According to DFT-PBEsol, BaSrCuO2Se (I4/mmm) (+1.5% biaxial strain in the (001) plane, other dimensions held) has an average DOS within approximately ±0.4 eV of the Fermi level of 0.380 states/eV per atom, an energy relative to the unstrained structure of 5.676 meV atom⁻¹ and an avg. in-plane stress (+ = tension) of 3.057 GPa.

At the BEEF-vdW level, MoCo (P4/mmm) (+1% biaxial strain in the (001) plane) shows an average DOS within approximately ±0.2 eV of the Fermi level of 0.750 states/eV per atom, an average band velocity magnitude at EF of 4.633 10⁵ m/s, an energy relative to the unstrained structure of 3.328 meV atom⁻¹ and an avg. in-plane stress (+ = tension) of 4.233 GPa.

According to DFT (LDA), CdCo3O4 (R3m) (remark: not the ground state) has a net spin moment of 1.10 μ_B/atom.

At the PBEsol+DMFT level, Sc3TiN4 (Cmmm) shows a maximum dynamically screened moment of a d shell in the paramagnetic state of 0.091 Bohr magnetons, a largest equal-time local magnetic moment of any d shell of 1.349 Bohr magnetons and a quasiparticle mass enhancement of 1.078.

At the DFT-PBEsol level, Cu2SiS3 (Cmc21) (+2% uniaxial strain along [100], other dimensions held) shows an energy relative to the unstrained structure of 3.085 meV atom⁻¹ and a uniaxial stress (tension positive) of 2.867 GPa.

According to DFT-PBEsol, CoNi3Te4O4 (I4mm) has a net spin moment of 0.10 μ_B/atom.

At the DFT-PBEsol level, Nb2Pt (P4/nmm) shows a volume per atom of 16.8 A^3/atom.

According to PET-OMAD-S (machine-learned potential), Sc3Ru2Cd (P4/mmm) has a minimum optical phonon frequency ω_min at the Γ point (imaginary modes negative) of 81.19 cm^-1.

At the DFT-PBEsol level, CaPbF6 (Fm-3m) (at 6 GPa) (remark: without LO-TO splitting) shows an ω_max(Γ) of 638 cm^-1.

At the Stillinger-Weber (force field) level, ordered HgS0.5Se0.5 (I-42d) shows a bulk modulus of 59 GPa.

According to HISS, FeSi-type PtAl (+3.6% uniaxial strain along [111]) (remark: without LO-TO splitting) has an ω_max(Γ) of 352 cm^-1.

According to DFT-HSE06, InHCl (I4/mmm) (at 4 GPa) has a minimum optical phonon frequency ω_min at the Γ point (imaginary modes negative) of 35.61 cm^-1.

According to DFT-PBEsol, LuMoN3 (Ama2) has a total (electronic + ionic) dielectric constant of 25.5.

According to PET-OMat-S (machine-learned potential), ordered In0.5Ga0.5As0.75Sb0.25 (P3m1) (remark: without LO-TO splitting) has an ω_max(Γ) of 233 cm^-1.

At the PET-MAD-S 1.6 (machine-learned potential) level, CuO (P42/mmc) (-2.4% uniaxial strain along [001]) shows a volume per atom of 10.7 A^3/atom. In experiments on unstrained CuO (C2/c), the volume is 10.11 Å³/atom (diffraction).

According to BLYP, Sr2MgIn3 (Cm) (remark: doubtful: it includes the strain energy of another functional's geometry) has a formation enthalpy of -0.42 eV/atom.

At the DFT-r2SCAN level, scheelite-type CaSeO4 shows a ρ of 4.068 g/cm³, a mean nearest-neighbour distance of 1.788 Å, an a of 5.069 Å, a c of 11.63 Å and a mean nearest-neighbour (NN) distance of selenium for a coordination number of 4 of 1.656 Å. Experiment gives it a density of 3.93 g/cm³ (tetragonal) and a = 5.054, c = 11.678 Å (single crystal, single-crystal X-ray diffraction).

At the PET-OMAD-S (machine-learned potential) level, Li2SnPbSe3 (Cm) shows a volume per atom of 24.2 A^3/atom.

According to optB88-vdW, K2GaF5 (P4/mmm) has a volume per atom of 17.2 A^3/atom.

At the r2SCAN+rVV10 level, Pd2SO (Fmmm) shows an average DOS within approximately ±0.4 eV of the Fermi level of 0.246 states/eV per atom.

At the BLYP+D3(BJ) level, ordered MgTe0.25Se0.75 (Pm-3m) shows an energy relative to the composition-weighted average of MgSe and MgTe in their Fm-3m forms of 45.21 meV atom⁻¹.

According to AM05, NaO (P63/mmc) (at 4.5 GPa) has a theoretical minimum direct energy gap of 2.059 eV.

According to DFT-PBEsol, Al6N5P (P31m) (remark: without LO-TO splitting) has an ω_max(Γ) of 719 cm^-1.

According to DFT-HSE06, ordered Cs1.5K0.5AuAs (Pm) has a formation enthalpy of -0.53 eV/atom.

According to MS1, Nb4Pt (Fmmm) has an average DOS within approximately ±0.4 eV of the Fermi level of 0.961 states/eV per atom.

According to DFT-PBEsol, Ba3SSe2 (C2/c) has a mean distance d_avg of the 6 nearest atoms from the Ba site of 3.239 Å.

At the DFT-HSE06 level, NaHgSbSe4 (I-4) shows a bulk modulus of 15 GPa.

According to optB88-vdW, La6Te4SO (C2/m) (at 8 GPa) has an average DOS within approximately ±0.4 eV of the Fermi level of 0.563 states/eV per atom.

At the PET-MAD-S 1.6 (machine-learned potential) level, CsLuTeSe (R3m) shows a volume per atom of 34.4 A^3/atom.

At the DFT-HSE06 level, Ta2NbAsP2 (Amm2) shows a formation enthalpy of -1.01 eV/atom.

According to DFT-HSE06, Heusler MgYZn2 has a theoretical VBM–CBM gap of 0.00 eV.

At the r2SCAN+D3(BJ)-ATM level, SrMgAgSi2 (I-4m2) shows an average DOS within approximately ±0.2 eV of the Fermi level of 0.205 states/eV per atom.